We ran r²SCAN on a neutral I_{i} center in CsIO3 (space group R3m, #160) (35-site supercell) and found that its computed max. energy gap near EF is 1.710 eV and its computed HOMO-LUMO energy gap ΔEHL is 1.296 eV. Experimentally, undoped CsIO3 (R3m) has a band gap of 4.2 eV (powder).
We ran MACE-MPA-0 (machine-learned potential) on LaSiGeTaO8 (space group I-4m2, #119) and found that its heat of formation is -2.73 eV per atom.
When the (11-20) surface of MgHgS2 (space group R3m) (8.1 Å film) is calculated with HSE06@PBE, the VBM depth below vacuum is 6.70 eV.
When ordered Zn0.75Cd0.25SeO3 (space group P-1, #2) is calculated with DFT-LDA (remark: doubtful), the effective mass of electrons is 1.56 m_e.